SnCrO2F2 in C2/c; r2SCAN; maximum spin magnetic moment on a single atom: 2.830 Bohr magnetons
AlIn3O6 in R3, -3% biaxial strain in the (10-10) plane, other dimensions held; HSE06@PBE; computed E_g (direct): 3.544 eV
beryllium chloride in Fm3̄m; LDA; enthalpy of formation: -0.61 eV/atom; vs experiment: BeCl2 (phase not stated): formation enthalpy -511.7 kJ/mol (298 K)
TaSbO5 in Cmcm, at 6 GPa; PBE; V/N: 17.2 Å³ per atom
La2CoHfO6 in P4/mmm; PET-OMat-S (machine-learned potential) (remark: without LO-TO splitting); maximum zone-center phonon frequency (no LO-TO splitting): 677 cm-1
selenium in P3₁21, +1.5% biaxial strain in the (0001) plane; PBE+D3(BJ); direction-averaged hole mass m_h (harmonic mean): 0.250 m0; vs experiment: unstrained Se (trigonal, P3121): hole mass 1.4 m_e (density-of-states)
PtTe2 in P-3m1; LDA (VWN); computed E_g: 0.00 eV; vs experiment: PtTe2 (layered 1T, P-3m1): band gap 0.5 eV (monolayer, scanning tunneling spectroscopy)
Cs2S3 in Cmc21, on the lattice of Cs2Se3; LDA; average electron effective mass: 0.66 m0
WZ gallium arsenide, +1.5% biaxial strain in the (0001) plane; PBEsol; V/N: 23.6 Å³ per atom; vs experiment: unstrained GaAs (F-43m): volume 22.59 Å³/atom (diffraction)
LaYAl₂O₆ (lanthanum yttrium aluminum oxide) in I4̄2m; r2SCAN+rVV10 (remark: doubtful); direction-averaged hole mass m_h (harmonic mean): 1.132 m0
wurtzite HgS in P63mc, started as wurtzite; r2SCAN; V/N: 26.2 Å³ per atom; vs experiment: HgS (F-43m): volume 25.05 Å³/atom (diffraction)
Hg₂PBr in R3m; PET-MAD-S 1.6 (machine-learned potential); lowest optical phonon frequency at Γ (imaginary shown as negative): 17.02 cm-1
HfZr₃Nb₂N₆ (hafnium zirconium niobium nitride) in P3m1, +1% biaxial strain in the (0001) plane; PBE; electronic DOS in a window of about ±0.4 eV centered on the Fermi energy: 0.373 states/eV per atom
intermetallic Au₂InAl₃ in Fmm2; MACE-MPA-0 (machine-learned potential) (remark: without LO-TO splitting); maximum zone-center phonon frequency (no LO-TO splitting): 256 cm-1
Hg2ZnSe2Te in Immm; WC; electronic DOS in a window of about ±0.2 eV centered on the Fermi energy: 0.461 states/eV per atom
ZrTaTi₂Si₄ (zirconium tantalum titanium silicide) in Pmmm; revTPSS (remark: doubtful: it includes the strain energy of another functional's geometry); enthalpy of formation: -0.56 eV/atom
calcium disilicide in Fm3̄m; LDA; electronic DOS in a window of about ±0.2 eV centered on the Fermi energy: 0.433 states/eV per atom; mean magnitude of the group velocity on the Fermi surface: 6.146 10⁵ m/s; ΔE (vs. R3̄m phase): 838.9 meV atom⁻¹
Cd₂Zn₃S₅ (cadmium zinc sulfide) in R3m; PBEsol; average electron effective mass: 0.15 m0
Mo₂ZrN₃ (molybdenum zirconium nitride) in P3̄m1; RPBE (remark: doubtful: it includes the strain energy of another functional's geometry); enthalpy of formation: -0.45 eV/atom
Ti₂SiPb in P6̄m2, -1.5% biaxial strain in the (0001) plane; PBEsol; electronic DOS in a window of about ±0.2 eV centered on the Fermi energy: 0.794 states/eV per atom; strain energy: 3.722 meV atom⁻¹; average of the two in-plane principal stresses (tension taken as positive): -1.536 GPa
diamond (carbon); rSCAN; computed E_g: 4.30 eV; vs experiment: band gap 5.4 eV (diamond, 300 K)
NbCrC (niobium chromium carbide) in P3m1; SevenNet-l3i5 (machine-learned potential); V/N: 12.3 Å³ per atom
ThNi2Ge2 in I4/mmm, +1.5% biaxial strain in the (001) plane; r2SCAN; out-of-plane strain normal to (001): -1.406 %
diamond-cubic germanium in Fd3̄m; MACE-MPA-0 (machine-learned potential); V/N: 23.4 Å³ per atom; vs experiment: volume 22.63 Å³/atom (diffraction)